Q: What does PET-OMat-S (machine-learned potential) give for ordered Ta0.8Nb0.2W [No. 123]?
A: The volume per atom is 17.1 Å³/atom.

Task: estimate the PET-OMat-S (machine-learned potential) result for CrCoFe6 [No. 139].
Answer: volume per atom 11.5 Å³/atom

Task: estimate the rev-vdW-DF2 result for Ca2CoO2Cl2 [No. 139].
Answer: volume per atom 15.7 Å³/atom

Q: What does LDA give for CsCl-type RhHf?
A: The volume per atom is 16.4 Å³/atom.
When it is measured, the volume is 16.80 Å³/atom (diffraction).

Q: What does PBEsol give for ordered Ga0.25Al0.75P0.5As0.5 [No. 38]?
A: The volume per atom is 21.6 Å³/atom.

Task: estimate the r²SCAN+SOC result for Ag2Sn [No. 63].
Answer: volume per atom 19.8 Å³/atom

Task: estimate the rVV10 result for C20H10N4O2 [P-1] (at 2 GPa).
Answer: volume per atom 9.1 Å³/atom
In the lab, C20H10N4O2 (P-1) at ambient pressure shows a volume of 10.30 Å³/atom (296 K, diffraction).

Q: What does PBEsol give for Ti2PtNiSi2 [R3m] (+2.4% uniaxial strain along [11-20])?
A: The volume per atom is 15.5 Å³/atom.